HgZn3STe3 [R3m] by Stillinger-Weber (force field) → shear modulus (Hill average) 21.99 GPa, Young's modulus (Hill average) 59.14 GPa, elastic constant C11 95.93 GPa, elastic constant C12 51.14 GPa, elastic constant C13 45.02 GPa, elastic constant C33 97.53 GPa
Fe$_3$GaZn$_2$ [P6/mmm] by DFT (PBEsol) (remark: not the ground state) → elastic constant C33 211.4 GPa, elastic constant C44 35.20 GPa, highest zone-centre vibration of the computed cell 328.7 cm⁻¹, largest spin moment on one atom 1.964 μB, Poisson's ratio (Hill average) 0.373
BaZrAsPO$_8$ [Cm], biaxial ε$_∥$ = -0.8%, (001) plane by r2SCAN meta-GGA → mean electronic relative permittivity 3.007, long-wavelength refractive index (mean over directions) 1.734
Mn2As [P4/nmm] by DFT (PBEsol) → density 7.839 g/cm³, mean distance to the nearest neighbour 2.401 Å, lattice constant a 3.542 Å, lattice constant c 6.240 Å, mean distance from the As site to its 9 nearest neighbours 2.480 Å; vs lab value: a = 3.78, c = 6.28 Å (tetragonal Cu2Sb-type)
CdInAsS [R3m] by r2SCAN meta-GGA → mean electron mass 0.06 m_e
CoPd$_2$Ni [P4/mmm] by r2SCAN+SOC → net moment 0.9 μB/atom
Lu$_4$N$_3$ [I4/mmm] by WC → calculated band gap 0.0 eV
SrHfCoAs2 [I-4m2] by DFT (PBEsol) (remark: without LO-TO splitting) → top optical phonon 246 cm-1
Ta$_2$AuZn [P4/mmm] by HSEsol → elastic constant C13 158.2 GPa, elastic constant C33 274.1 GPa, elastic constant C44 136.6 GPa, Poisson's ratio (Hill average) 0.312, longitudinal speed of sound in a polycrystal 4.374 km/s, transverse speed of sound in a polycrystal 2.287 km/s
Bi$_3$AlSe$_6$ [R3m] by GFN1-xTB (tight binding) → shear modulus (Hill average) 10.97 GPa, Young's modulus (Hill average) 30.36 GPa, elastic constant C11 70.69 GPa, elastic constant C12 49.17 GPa, elastic constant C13 29.28 GPa, elastic constant C33 50.24 GPa
FeTaO$_4$ (iron orthotantalate) [F222] by DFT (PBEsol) (remark: doubtful) → hole mass (harmonic mean over directions) 1.367 m_e
HfFeNiSi2 [I-4m2], -2.4% uniaxial strain along [001] by r2SCAN meta-GGA → lowest optical phonon at the zone centre (negative if imaginary) 136.6 cm⁻¹
K3AgCl4 [Cmmm], on the lattice of K3NaCl4 by mTASK → calculated smallest direct gap 5.600 eV
ordered BeSn$_{0.5}$Si$_{0.5}$As$_2$ [I$\bar{4}$], biaxial ε$_∥$ = -1.6%, (110) plane by HSE06 hybrid DFT → calculated band gap 1.2 eV
BaZnO$_2$ (barium zinc oxide) [Cmcm], external pressure of 15 GPa by PBEsol+D3 → volume 13 Å³/atom; vs lab value: BaZnO2 (P3121) at ambient pressure: volume = 17.00 Å³/atom (diffraction)
Ca$_4$MgTe$_5$ [Immm], (001)-plane biaxial strain: +2%, cell clamped out of plane by r2SCAN meta-GGA → energy relative to the unstrained cell 7.413 meV/atom, mean in-plane stress, positive in tension 1.817 GPa